According to r²SCAN+rVV10, HgPtTe [F-43m] has a volume of 23 Å³ per atom.
According to r2SCAN meta-GGA, VWN2 [Pbcm] has a formation energy of -0.8 eV per atom.
According to r2SCAN meta-GGA, Ta6AlSn [Pm-3] has a volume of 18 Å³ per atom.
At the r2SCAN meta-GGA level, Co3Ru [P-6m2] shows a calculated band gap of 0.0 eV.
At the Boltzmann equation in r²SCAN level, Be2SiON2 [I-4m2] (temperature: 300, grain: 20) shows a mean lattice thermal conductivity at 300 K by the Boltzmann equation in r2SCAN of 210.83 W/(m K), a lattice thermal conductivity in its worst direction at 300 K by the Boltzmann equation in r2SCAN of 107.96 W/(m K), a ratio of the best direction's lattice thermal conductivity to the worst's at 300 K by the Boltzmann equation in r2SCAN of 2.43, a mean width of the phonons, as a share of their frequency, at 300 K by the Boltzmann equation in r2SCAN of 0.17 %, a share of the lattice thermal conductivity that is tunnelling between modes at 300 K by the Boltzmann equation in r2SCAN of 0.07 % and a mean lattice thermal conductivity in r2SCAN at 300 K in grains of 20 nm of 36.4 W/(m K).
According to r²SCAN with the coupling to phonons, Cu5AgBe4 [P4/m] (spin-orbit: if heavy) has a Sommerfeld coefficient γ in r2SCAN, with any correction for spin-orbit coupling of 8.29 mJ/(mol K²).
As measured, TiO2 (P42/mnm) has a volume of 10.39 Å³/atom (300 K, diffraction). According to HSE06 hybrid DFT, TiO2 [Pbcn] has a volume of 10 Å³ per atom.
Experiment gives MgPdF6 (R-3) a density of 4.21 g/cm³ (LiSbF6 type, X-ray). At the DFT-LDA level, MgPdF6 [R-3] shows a density of 4.54 g/cm³ and an energy above competing phases of -65 meV/atom.
According to r²SCAN+rVV10, MoSeS [P-3m1] has a bulk modulus of 51 GPa.
At the r²SCAN+rVV10 level, InAsS [P2_1/m] shows a width of the hyperbolic range of photon energy of 0.00 eV, a chroma C* of 1, a lightness L* of 73, a redness a* of -1, a yellowness b* of 0.0 and a share of sunlight that a flat surface absorbs of 57 %.
According to r2SCAN meta-GGA, LiCd2 [Immm] has a volume of 19 Å³ per atom.
According to HSE06 hybrid DFT, TlYS2 [P6_3/mmc] has a calculated least direct gap of 3.15 eV and a calculated band gap with spin-orbit coupling of 1.86 eV.
At the HSE06 hybrid DFT level, BaSr3Si2O8 [P2_1] shows a calculated least direct gap of 6.44 eV.
Measurements on HoVO4 (I41/amd) find a volume of 12.98 Å³/atom (diffraction). According to r²SCAN+rVV10, zircon-type HoVO4 has a volume of 13 Å³ per atom.
According to r²SCAN with the gap of HSE06, with independent particles, GaAl2BO6 [Pnma] has a highest principal long-wave refractive index of 1.75 and an energy of the single oscillator that stands for its dispersion of 14.0 eV.
According to r2SCAN meta-GGA, Hf4Si3AsTe4 [Pmm2] has a volume of 23 Å³ per atom.
At the r2SCAN meta-GGA level, NaSnBi3 [P21/m] shows a shear modulus of 9 GPa and a Young's modulus of 24 GPa.
At the r2SCAN meta-GGA level, SiBCP [P3m1] shows a magnetic moment of 0.0 μB per atom.
At the HSE06+D3 level, GeTe2Se2S6O18F6 [P-1] shows a volume of 17 Å³ per atom.
At the r2SCAN meta-GGA level, Ni14O15 [I4/m] shows a density of 6.64 g/cm³, an energy above competing phases of 34 meV/atom, a cohesive energy of 4.84 eV/atom and a states at Fermi level of 0.32 per eV per atom.
At the Boltzmann equation in r²SCAN+U level, NaVO2 [R-3m] (temperature: 300) shows a mean width of the phonons, as a share of their frequency, in r2SCAN+U at 300 K of 2.0 % and a share of the lattice thermal conductivity that is tunnelling between modes at 300 K by the Boltzmann equation in r2SCAN+U of 2.23 %.
At the r2SCAN meta-GGA level, RbBaTiTaO6 [R3m] shows a volume of 13 Å³ per atom.
According to r2SCAN meta-GGA, Ti7Fe17Si8 [Fm-3m] has a density of 7.01 g/cm³, an energy above competing phases of 27 meV/atom, a cohesive energy of 5.13 eV/atom and a states at Fermi level of 0.26 per eV per atom.
At the Boltzmann equation in r²SCAN+U, with Ta's mass set to 58.7 level, Li6Mg7Ni12Ta2O27 [P-3m1] (temperature: 300, mass of: Ta, mass: 58.7) shows a mean width of the phonons, as a share of their frequency, at 300 K by the Boltzmann equation in r2SCAN+U, with one element's mass changed of 1.44 %, a share of the heat-carrying phonons' scattering that is by four-phonon collisions at 300 K by the Boltzmann equation in r2SCAN+U, with one element's mass changed of 3.3 % and a free path beyond which half of the heat is carried at 300 K by the Boltzmann equation in r2SCAN+U, with one element's mass changed of 63.5 nm.
At the HSE06+D3 level, NF3 [R3m] shows a volume of 18 Å³ per atom.
According to r2SCAN meta-GGA, Na4Ba3SrTi4Ta4O24 [Cm] has an electronic permittivity by r2SCAN of 5.17.
According to strained cells' stresses (r²SCAN), CaMg4SnBi2 [R-3m] (temperature: 900, bands: hse06, carriers: electrons, doping: 19) has a longitudinal modulus, as AMSET was given it of 80 GPa.
At the r²SCAN+rVV10 level, CaPdO2 [P4/mmm] shows a magnetic moment of 0.0 μB per atom.
According to r²SCAN+rVV10, Rb12Th6Se19 [P1] has a density of 5.16 g/cm³, an energy above competing phases of 32 meV/atom and a cohesive energy of 4.44 eV/atom.
According to r2SCAN meta-GGA, MgCd [Pm-3m] has a width of the hyperbolic range of photon energy of 0.00 eV, a chroma C* of 3, a lightness L* of 94, a redness a* of -3, a yellowness b* of 0.0 and a least plasma energy over polarisations of 8.55 eV.
According to DFT (PBEsol), Li2Sc2CO2 [R-3m] has an electronic permittivity of 10.38, a lowest optical vibration at Γ of 175 cm⁻¹, a highest vibration at Γ, with the longitudinal shift of 702 cm⁻¹, a static birefringence of 3.85 and a lowest polar vibration of 175 cm⁻¹.
According to HSE06 hybrid DFT, KTlRe2O8 [Pmn21] has a calculated least direct gap of 5.09 eV.